Simulation summary

MoP (P-6m2), +1.5% shear strain between [11-20] and [1-100] / WC / DOS within ~0.2 eV of EF 0.408 states/eV per atom / mean Fermi velocity ⟨vF⟩ 5.993 10⁵ m/s
ZnMoN2 (P6_3mc, No. 186) / DFT-PBEsol / DOS within ~0.2 eV of EF 0.036 states/eV per atom
ScZrCo4 (F-43m, No. 216) / hybrid DFT (HSE06) / DOS within ~0.2 eV of EF 0.736 states/eV per atom
ZrNbW2N4 (Pmm2, No. 25) / SCAN / DOS within ~0.2 eV of EF 0.263 states/eV per atom
Fe2CoPtNi2 (P4mm, No. 99), -2.4% biaxial strain parallel to (110) / r²SCAN+rVV10 / DOS within ~0.2 eV of EF 0.819 states/eV per atom / spin polarization P close to the Fermi level -64.95 % / highest spin moment of any atom 3.053 μB / strain energy 7.600 meV/atom / average in-plane stress (σxx + σyy)/2 (tensile > 0) -4.439 GPa
YRh2Sn (I4/mmm) / DFT (LDA) / DOS within ~0.2 eV of EF 0.434 states/eV per atom / mean Fermi velocity ⟨vF⟩ 5.005 10⁵ m/s
TiVAlN (P-6m2), on the lattice of TiTaAlN / DFT (LDA) / DOS within ~0.2 eV of EF 0.693 states/eV per atom
Lu4C2SSe (P-6m2), on the lattice of Sc4C2SSe / DFT (r2SCAN) (remark: doubtful: the average over energy may be far from the value at the Fermi level itself, and can even change the other way) / DOS within ~0.2 eV of EF 0.071 states/eV per atom
YTiPt (P4/nmm, No. 129) / DFT-PBEsol / DOS within ~0.2 eV of EF 1.044 states/eV per atom / polycrystalline shear modulus in the Voigt-Reuss-Hill approximation 33.79 GPa / VRH-averaged elastic modulus E 92.15 GPa / c11 158.8 GPa / c12 80.73 GPa / c13 91.58 GPa
Hf2TiSe3Te3 (P3m1, No. 156), +3% uniaxial strain parallel to [11-20] / HSE06+D3(BJ) / DOS within ~0.2 eV of EF 0.164 states/eV per atom / strain energy 6.190 meV/atom / axial stress under uniaxial loading (tensile positive) 2.699 GPa
Mg2Y2LuIn (P-3m1, No. 164) / OFR2 / DOS within ~0.2 eV of EF 0.778 states/eV per atom
Nb5Al (Cmmm, No. 65) / DFT (LDA) / DOS within ~0.2 eV of EF 0.914 states/eV per atom
WC-type niobium(III) nitride / hybrid DFT (HSE06) / DOS within ~0.2 eV of EF 0.026 states/eV per atom
copper chromium diselenide (CuCrSe2) (R3m, No. 160) / mTASK / DOS within ~0.2 eV of EF 0.176 states/eV per atom / mean Fermi velocity ⟨vF⟩ 2.935 10⁵ m/s / spin polarization P close to the Fermi level 92.80 % / highest spin moment of any atom 3.604 μB
Y3RhGa3Si2 (P-62m) / WC / DOS within ~0.2 eV of EF 0.268 states/eV per atom
Heusler ZrNi2Ga / hybrid DFT (HSE06) / DOS within ~0.2 eV of EF 0.593 states/eV per atom / mean Fermi velocity ⟨vF⟩ 3.944 10⁵ m/s
CdHg2Cu2Te5 (R3m, No. 160) / DFT-PBEsol / DOS within ~0.2 eV of EF 0.485 states/eV per atom
MgNiCuZn (F-43m, No. 216), under 7.5 GPa pressure / DFT (LDA) / DOS within ~0.2 eV of EF 0.376 states/eV per atom / mean Fermi velocity ⟨vF⟩ 8.433 10⁵ m/s
Rh2PdAl (P4/mmm) / optB88-vdW / DOS within ~0.2 eV of EF 0.767 states/eV per atom / mean Fermi velocity ⟨vF⟩ 4.282 10⁵ m/s
Fe3CoMn2 (P4/mmm, No. 123), under 10 GPa pressure / PBEsol+SOC (remark: doubtful: the average over energy may be far from the value at the Fermi level itself, and can even change the other way) / DOS within ~0.2 eV of EF 1.276 states/eV per atom
ZnScIrPt (F-43m, No. 216) / DFT (r2SCAN) / DOS within ~0.2 eV of EF 0.298 states/eV per atom / mean Fermi velocity ⟨vF⟩ 4.417 10⁵ m/s / unscreened plasma energy averaged over polarisation directions 3.804 eV / orientation-averaged ρλ product 23.30 10⁻¹⁶ Ω m²
Ta3In (Cmmm) / DFT (r2SCAN) / DOS within ~0.2 eV of EF 0.834 states/eV per atom / mean Fermi velocity ⟨vF⟩ 4.063 10⁵ m/s / unscreened plasma energy averaged over polarisation directions 5.189 eV / orientation-averaged ρλ product 9.793 10⁻¹⁶ Ω m²
RhCu2 (P-62m, No. 189) / r²SCAN+rVV10 / DOS within ~0.2 eV of EF 0.738 states/eV per atom / spin polarization P close to the Fermi level -23.67 % / highest spin moment of any atom 0.514 μB
NiAs-type chromium monoselenide / DFT-PBEsol (remark: not the ground state) / DOS within ~0.2 eV of EF 0.765 states/eV per atom / mean Fermi velocity ⟨vF⟩ 3.508 10⁵ m/s / spin polarization P close to the Fermi level 41.85 % / highest spin moment of any atom 3.148 μB [experiment: ordered moment = 2.9 μB (powder, for Cr, in the basal plane, neutron diffraction)]